PBEsol predicts that Ba2CuFO2 [R-3m] has a bulk modulus of 51 GPa.
PET-MAD-S 1.6 (machine-learned potential) predicts that Cu6HgIr2Mg3 [R3m] has a bulk modulus of 119 GPa.
PET-MAD-S 1.6 (machine-learned potential) gives CVZr [Cmmm] a bulk modulus of 185 GPa.
SevenNet-l3i5 (machine-learned potential) predicts that N4Ti4Zr [I4/m] has a bulk modulus of 238 GPa.
PBEsol predicts that As6Mg4PV [Cm] has a bulk modulus of 54 GPa.
PET-OMAD-S (machine-learned potential) gives Al2BaCaZn2 [P-3m1] a bulk modulus of 42 GPa.
PBEsol predicts that cubic titanium disulphide [Fd-3m] has a bulk modulus of 53 GPa. In the lab, TiS2 (P-3m1) shows a bulk modulus of 45.9 GPa (by x-ray diffraction under pressure).
PBEsol gives In2AlNP2 [P3m1] a bulk modulus of 86 GPa.